Calculated properties

Task: estimate the rVV10 result for orthorhombic CuNiCrS4 in No. 23.
Answer: volume 19.4 Å³ per atom

Task: estimate the BEEF-vdW result for ThCr2Si2-type LaCo2Si2.
Answer: volume 16.1 Å³ per atom
In the lab, it shows a volume of 16.27 Å³/atom (diffraction).